{"formula": "trigonal NiRu₃Cu₈", "sg": "#164", "case": "in the Co₃NiCu₈ lattice", "xc": "BEEF-vdW", "calculated band gap [eV]": 0.00}
{"formula": "L12 CoPt₃", "case": "under biaxial strain of +3% in the (001) plane", "xc": "r2SCAN", "calculated band gap [eV]": 0.00}
{"formula": "monoclinic Sr₄GeTeI₂", "sg": "#10", "case": "+3% [100] uniaxial strain, lateral dimensions fixed", "xc": "r²SCAN+D3(BJ)", "calculated band gap [eV]": 0.43}
{"formula": "monoclinic Mo₃S₃SeTe₂", "sg": "#8", "xc": "LDA", "calculated band gap [eV]": 0.64}
{"formula": "monoclinic Ag₂Cu₃Al₂", "sg": "#12", "case": "uniaxial strain ∥ [001]: -3%", "xc": "HSE06", "calculated band gap [eV]": 0.00}
{"formula": "tetragonal CuHg₂GaS₄", "sg": "#121", "xc": "HSE06", "calculated band gap [eV]": 1.11}
{"formula": "Al4PAs2Sb", "sg": "R3m", "case": "at 3 GPa", "xc": "HSE06", "calculated band gap [eV]": 0.92}
{"formula": "PdNiSb", "sg": "F-43m", "case": "on the lattice of AuNiSb", "xc": "LDA", "calculated band gap [eV]": 0.00}
{"formula": "rhombohedral In₄GaP₂Sb₃", "sg": "#160", "xc": "BEEF-vdW", "calculated band gap [eV]": 0.00}
{"formula": "tetragonal Sr₃Sc₂O₇", "sg": "#139", "xc": "r2SCAN", "calculated band gap [eV]": 0.00}
{"formula": "monoclinic AgInSeTe", "sg": "#9", "xc": "DSH", "calculated band gap [eV]": 1.23}
{"formula": "Gd2Si2O7", "sg": "C2/m", "xc": "HSE06", "calculated band gap [eV]": 6.29}
{"formula": "orthorhombic La₂Ag₄ZnIn₃", "sg": "#38", "xc": "r²SCAN+SOC", "calculated band gap [eV]": 0.00}
{"formula": "MgSiO3", "sg": "R3c", "xc": "M06", "calculated band gap [eV]": 8.44, "experiment": "MgSiO3 (enstatite, Pbca): band gap = 8.8 eV (300 K, normal-incidence specular reflectance)"}
{"formula": "RbPbIrH6", "sg": "P3m1", "case": "on the lattice of CsPbIrH6", "xc": "PBEsol+SOC", "calculated band gap [eV]": 1.74}
{"formula": "tetragonal AuZn", "sg": "#141", "xc": "PBEsol", "calculated band gap [eV]": 0.00, "experiment": "AuZn (CsCl type, Pm-3m): band gap = 0 eV (a metal, no gap)"}
{"formula": "half-Heusler LuNiSb", "case": "at a pressure of 8 GPa", "xc": "LDA", "calculated band gap [eV]": 0.25}
{"formula": "hexagonal Ta₄GaSiN₂", "sg": "#187", "xc": "TM", "calculated band gap [eV]": 0.00}
{"formula": "monoclinic CsRb₂InBr₃Cl", "sg": "#6", "xc": "HSE06", "calculated band gap [eV]": 4.12}
{"formula": "gurimite (barium orthovanadate)", "xc": "DD-r²SCANH+SOC", "calculated band gap [eV]": 6.65, "experiment": "optical gap = 4.0 eV (rhombohedral, fundamental absorption boundary, optical absorption)"}
{"formula": "orthorhombic Fe₂CoSn₃", "sg": "#65", "xc": "r2SCAN", "calculated band gap [eV]": 0.00}
{"formula": "tetragonal Ni₂AuSi", "sg": "#123", "case": "in the Ni₂AuGa lattice", "xc": "PBEsol", "calculated band gap [eV]": 0.00}
{"formula": "monoclinic YInGaAlSb₄", "sg": "#6", "xc": "r2SCAN", "calculated band gap [eV]": 0.54}
{"formula": "alpha-germanium(IV) nitride", "case": "uniaxial strain ∥ [112̄0]: -1.2%", "xc": "PBEsol0", "calculated band gap [eV]": 4.61}
{"formula": "tetragonal K₂MgGeTe₄", "sg": "#121", "case": "in the K₂MgSnTe₄ lattice", "xc": "HSE06", "calculated band gap [eV]": 1.55}
{"formula": "Li4TiSnO6", "sg": "C2/m", "xc": "DD-r²SCANH+SOC", "calculated band gap [eV]": 5.37}
{"formula": "monoclinic Cs₃LaIn₂S₆", "sg": "#8", "xc": "HSE06", "calculated band gap [eV]": 2.89}
{"formula": "orthorhombic ZrRhAl₂", "sg": "#63", "xc": "HSE06", "calculated band gap [eV]": 0.00}
{"formula": "CuAu-ordered copper aluminum sulfide", "xc": "HSE06", "calculated band gap [eV]": 2.78, "experiment": "CuAlS2 (I-42d): band gap = 3.55 eV (as the free exciton's energy, at 10 or 77 K, by photoluminescence, on a single crystal)"}
{"formula": "Pb3Ge4", "sg": "R-3m", "case": "on the lattice of Sn3Ge4", "xc": "PBEsol", "calculated band gap [eV]": 0.00}
{"formula": "W4AlC2As", "sg": "P-6m2", "xc": "HSE06", "calculated band gap [eV]": 0.00}
{"formula": "triclinic ZnIn₂S₂Se₂", "sg": "#1", "case": "at a pressure of 2 GPa", "xc": "SCAN0", "calculated band gap [eV]": 3.12}